Simulation summary

crystal & space group & system & method & result & experiment \\
\hline
CPd₂ & Cmcm & - & DFT (r2SCAN) & theoretical E_g 0.00 eV & - \\
La₂RhSe₆Zn & P1 & - & r2SCAN+rVV10 & heat of formation -1.43 eV atom⁻¹ & - \\
B20 CoSi & P213 & - & PBEsol+DMFT at 600 K with a fixed double counting & percentage of magnetic-ion-derived states at the poorer edge of the DMFT gap E_g, reported as 0 if E_g is zero or set by a wide band 0.00 % & - \\
Ti4MnIn2Ga & Pmmm & - & DFT (r2SCAN) & heat of formation -0.28 eV atom⁻¹ & - \\
Be₃Bi₂Cl₁₂ (203) surface & Amm2 & - & r2SCAN+rVV10 & surface formation energy 0.12 J/m2 & - \\
HfO₃V & P6₃/mmc & - & r2SCAN+U & maximum local magnetic moment 2.22 Bohr magnetons; magnetization 0.51 T; absolute spin polarisation at the Fermi level 78 %; energy gain of the FM state over the most stable alternative spin configuration 14 meV per magnetic atom & - \\
hexagonal CuSe & - & NM calculation & r2SCAN+rVV10 & cell volume per atom 19.6 Å3/atom & CuSe (P63/mmc): volume 19.31 Å³/atom (diffraction) \\
Ca₄MgPdSi₂ (411) surface & I4/mcm & - & DFT (PBEsol) & surface formation energy 0.92 J/m2 & - \\
Ga₂O₃Zr & P2₁/c & - & DFT (r2SCAN) & heat of formation -2.38 eV atom⁻¹ & - \\
CuLiO₄V & Imma & - & DFT (r2SCAN) & theoretical E_g^dir 1.08 eV & optical gap 2.15 eV (single crystal, along b, ellipsometry on cooling) \\
Fe₄Ge₂Si₄Y₃ & Cmmm & - & DFT (r2SCAN) & compression modulus 101 GPa & - \\
Ta2RhZn & P4/mmm & - & DFT (r2SCAN) & ρ_calc 13.88 g/cm^3; signed distance to the hull of all other phases (positive above) 64 meV atom⁻¹; cohesive energy 6.03 eV atom⁻¹; D(E_F) 0.56 per eV per atom & - \\